Within r2SCAN meta-GGA, tetragonal Pb2ScTaO6 [No. 123] is found to have a volume of 13.5 Å³ per atom. Within r2SCAN meta-GGA, cubic Sr2PbSnO6 [No. 225] is found to have a volume of 14.3 Å³ per atom. Within DFT (PBEsol), monoclinic Mn3SSe2 [No. 12] (remark: doubtful) is found to have an energy of formation of -0.36 eV per atom. Within DFT-LDA, monoclinic ordered NbWSe3.5Te0.5 [No. 8] (ε_biax = -3% in the (100) plane) is found to have a calculated band gap of 0.00 eV. orthorhombic YNbO4 [No. 65] was studied in PBE0@PBE, where its calculated smallest direct gap equals 5.131 eV. Experimentally, YNbO4 (C2/c) has an optical gap of 4.4 eV (at an unstated temperature, from Tauc plots of transmittance, on a single crystal). B2 ScPt was studied in r2SCAN meta-GGA, where its density of states within about 0.2 eV of the Fermi level equals 0.515 states/eV per atom and its mean Fermi velocity equals 8.497 10⁵ m/s. Within PW91, a 2D sheet of SnPtS4 (-1% equibiaxial in-plane strain) is found to have an electron affinity of 4.93 eV. cubic Ba2NiWO6 [No. 225] was studied in r2SCAN meta-GGA, where its volume equals 13.2 Å³ per atom. In the lab, it shows a volume of 13.12 Å³/atom (diffraction). Within DFT-LDA, hexagonal Ga2NI [No. 187] (remark: doubtful: it includes the strain energy of another functional's geometry) is found to have an energy of formation of -0.25 eV per atom. Within r2SCAN+rVV10, orthorhombic ordered Hf0.75Zr0.25O2 [No. 25] ((010) biaxial strain, ε∥ = +3%, ε⊥ = 0) (remark: doubtful) is found to have a hole mass (harmonic mean over directions) of 1.359 m_e. Within PBE0, cubic LaGaO3 [No. 221] is found to have a calculated smallest direct gap of 5.674 eV. Experiment gives LaGaO3 (Pnma) a band gap of 4.4 eV. tetradymite-type Sb2SeTe2 [No. 166] (+1.5% [11-20] uniaxial strain) was studied in PBE+D3(BJ), where its volume equals 29.8 Å³ per atom. When unstrained Sb2SeTe2 (R-3m) is measured, the volume is 30.32 Å³/atom (302 K, diffraction). trigonal SnPt2S6 [No. 162] (ε_biax = -2% in the (0001) plane) was studied in PBE+D3(BJ), where its lattice constant a equals 6.081 Å, its lattice constant c equals 5.600 Å, its density equals 6.493 g/cm³, its mean distance to the nearest neighbour equals 2.401 Å, its shortest distance from Sn to its first shell of neighbours equals 2.537 Å and its longest distance from Sn to its first shell of neighbours equals 2.537 Å. Within PET-OMat-S (machine-learned potential), WNb3 [P4/mmm] (remark: without LO-TO splitting) is found to have a top optical phonon of 236 cm⁻¹. Within DFT (PBEsol), orthorhombic ordered Hf0.5Zr0.5MoN2 [No. 25] (46% unlike-species pairs, Pmm2 ordering) is found to have a volume of 10.6 Å³ per atom. trigonal GaAl2P3 [No. 156] was studied in DFT (PBE), where its volume equals 20.9 Å³ per atom.